Simulation summary

When LiCr4Mo(CO)20(C2HNF2)3(CN)F2 in #1 is calculated with r²SCAN+rVV10, the enthalpy of formation is -0.74 eV per atom.
We ran r²SCAN on the (0 0 1) face of La12Cu11Sb16 in #81 and found that its surface energy is 0.91 J/m2.
When K16PdTi15S40 in #1 is calculated with r²SCANh, the net spin moment is 0.00 Bohr magnetons per atom.
When YNiWO6 in Pna21 (element: O) is calculated with r²SCAN+U, the E_f(V_O) at the surface is 0.14 eV.
When CsNi5Ge3 in P4/mmm is calculated with r²SCAN+rVV10, the net spin moment is 0.00 Bohr magnetons per atom.
When Mg2Ti3Pt23 in #123 is calculated with r²SCAN, the ρ is 18.33 g/cm³, the cohesion energy is 5.90 eV per atom and the N(E_F) is 0.792 per eV per atom.
When anti-Th3P4-type La4Sb3 is calculated with r²SCAN+rVV10, the enthalpy of formation is -1.34 eV per atom. As measured, La4Sb3 (I-43d) has a formation enthalpy of -832.1 kJ/mol (300 K, direct-reaction isoperibol calorimetry).
When Sc8Zr7N6 in #166 is calculated with r²SCAN, the volume per atom is 16.7 Å^3/atom.
We ran r²SCAN on Fe6AlSn in P4/mmm and found that its theoretical energy band gap is 0.00 eV.
We ran r²SCAN on NaTi2TaC2O2 in #166 and found that its net spin moment is 0.00 Bohr magnetons per atom.
We ran r²SCAN+rVV10 on Ba2W3S8 in #150 and found that its surface energy weighted by Wulff facet area fractions is 0.38 J/m2, its dominant facet family's share of the equilibrium crystal shape (ECS) area is 68 %, its Wulff shape flatness is 4.78, its particle elongation (Gibbs–Wulff construction) is 1 and its formation energy ΔE_f for a 5 nm crystallite is -1.161 eV per atom.
We ran r²SCAN on the (100) surface of Li3SbO4 in I-43m and found that its surface energy is 0.67 J/m2.
We ran r²SCAN on the (21-30) face of Hf2W3Al in #194 and found that its work function Φ is 3.85 eV.
When Hf3ZrO8 in P1 is calculated with an optimally tuned hybrid (PBE-based), the tuned short-range exact-exchange admixture is 26.6 % and the Wannier function spread (tuning orbital) is 1.07 Å².
We ran r²SCAN on InGaO3 in Pnma and found that its theoretical minimum direct band gap is 2.51 eV. Experimentally, InGaO3 (β-Ga2O3 type, C2/m) has a band gap of 3.3 eV (approximate).
We ran r²SCAN on CaMgInSiAs in #156 and found that its enthalpy of formation is -0.67 eV per atom.
We ran r²SCAN+U on Ba16Cu7ThHfTe7O48 in P4/mmm and found that its modulus of rigidity (G) is 65 GPa and its Young's modulus is 165 GPa.
When Hf5Sn7O24 in #1 is calculated with r²SCAN+rVV10, the theoretical minimum direct band gap is 3.77 eV.
We ran r²SCAN on Rh2Ag3Zn3 in Pmma and found that its net spin moment is 0.00 Bohr magnetons per atom.
When the (01-12) face of BaCaSiO4 in #143 is calculated with r²SCAN, the surface energy is 0.96 J/m2.
We ran r²SCAN on Gd3AlO6 in #36 (remark: the magnetic order is undecided) and found that its net spin moment is 0.70 Bohr magnetons per atom.
When the (001) surface of HfVS3 in C2/m (slab: large) is calculated with the study of adsorption in BEEF-vdW (on RPBE's structures), the BEEF-vdW error estimate for E_ads(H) is 0.16 eV, the BEEF-vdW error estimate for E_ads(N) is 0.24 eV and the BEEF-vdW ensemble standard deviation of E_ads(H) − E_ads(N) is 0.13 eV.
We ran r²SCAN on V4Ni12Cu3Zn in #99 and found that its volume per atom is 11.1 Å^3/atom.
When FeCo2Be in #225 is calculated with r²SCAN, the bulk modulus is 196 GPa.